Computed values

## GeSi5 (Cmc21), neutral Si-on-Ge antisite, 36-atom cell
r2SCAN results
average outward movement of the atoms coordinating the defect site: -0.035 Å
largest displacement of a host atom: 0.041 Å

## HfSn2Se6 (C2/m), 2D sheet, thickness 1 layer
PBE+D3(BJ) results
ionization energy: 5.8 eV

## La3Sn4 (P2_1/m), Ga dopant on a Sn site (next to 7 La and 2 Sn), substituted fraction x = 1/16
PBE results
DOS near EF (about ±0.4 eV): 0.577 states/eV per atom

## Sn3Si5C4Ge4 (P3m1), neutral missing C atom (site 1 of 4), 48-atom cell, chemical potentials of the pure elements
PBEsol results
defect formation enthalpy ΔHf: 0.0 eV

## ordered BiBr0.5Cl2.5, 2D sheet
HSE06@PBE results
remark: doubtful
ionization energy: 8.1 eV

## Nb2Mo2SSe7 (P3m1)
PBE+D3(BJ) results
DOS near EF (about ±0.4 eV): 0.385 states/eV per atom

## ordered Cd0.5Zn0.5O (Pmm2), neutral missing Zn atom, biaxially strained by +1% in the (100) plane (ordered-cell indices), supercell of 32 atoms
r2SCAN results
net spin magnetisation per cell: 1.938 μ_B
largest single-site spin moment (m_max): 0.240 μ_B

## TeI, 2D sheet
PBE+D3 results
EA: 4.6 eV

## SnGeSi4 (Cm)
PBEsol results
DOS near EF (about ±0.4 eV): 0.051 states/eV per atom

## InAlPSb (R3m), (11-20) surface, 8.4 Å film
LDA results
EA: 4.3 eV

## cubic perovskite KMgF3 (Pm-3m), Bi dopant on a Mg site, substituted fraction x = 1/7
PBEsol results
remark: doubtful: it includes the strain energy of another functional's geometry
energy of substitution: 7.6 eV

## BiAlS3 (P3m1)
MACE-MPA-0+D3(BJ) (machine-learned potential) results
average volume per atom: 24 Å^3/atom

## TaNbP2O10 (P4mm)
PBE results
density: 4.746 g/cm³
mean nearest-neighbour distance: 1.612 Å
lattice parameter a: 6.498 Å
unit cell dimension c: 4.107 Å
avg. NN distance (Nb): 1.769 Å
avg. NN distance (Ta): 1.816 Å

## PbAs2O6 (P-31m), Ti substituting for As, 1 in 6
r2SCAN results
theoretical width of the largest electronic gap close to EF: 2.373 eV
theoretical energy of the lowest unoccupied state relative to the highest occupied state: 0.000 eV

## ScInN2 (C2/m), (010) surface, 6.5 Å film
PET-OMat-S (machine-learned potential) results
surface formation energy: 1.8 J m-2

## LuRu3C (Cmmm), neutral interstitial C, +2.4% biaxial strain in the (110) plane of the ordered structure, 30-atom supercell, referenced to the pure elements
optB88-vdW results
remark: doubtful: it includes the strain energy of another functional's geometry
defect formation enthalpy ΔHf: 0.6 eV

## ordered W0.5Mo0.5N (P3m1)
PET-MAD-S 1.6 (machine-learned potential) results
K0: 242 GPa

## ZrNi5 (F-43m), Co substituting for Ni (16-fold site), 1 in 20
LDA results
lattice parameter a: 6.542 Å
average distance from the impurity site to the 16 nearest atoms: 2.740 Å
change in cell volume per atom: 0.106 %

## ordered Sr0.5Ca0.5Br2 (R-3m), (11-20) surface, 10.4 Å thick
RPBE results
ionization energy: 5.9 eV

## IrCo2Pt (I-4m2), (100) surface, 7.3 Å film
PBE results
DOS near EF (about ±0.2 eV): 1.522 states/eV per atom
spin polarisation near the Fermi level: -30.15 %
largest single-site spin moment (m_max): 1.869 μ_B

## Sb2Se2Te, sheet, under -1.5% of biaxial strain in its plane
r2SCAN results
remark: doubtful
EA: 4.5 eV

## HfZr2CN2 (I4mm)
SevenNet-l3i5 (machine-learned potential) results
remark: without LO-TO splitting
highest optical phonon frequency at Γ: 560 cm⁻¹

## orthorhombic PdS2
rev-vdW-DF2 results
formation energy from the elements: -0.4 eV per atom
expt.: formation enthalpy = -81 kJ/mol (298 K, thermochemical tables)

## Li2GeO3 (Cmc2_1), (100) surface, 4.8 Å thick
r2SCAN results
surface formation energy: 0.7 J m-2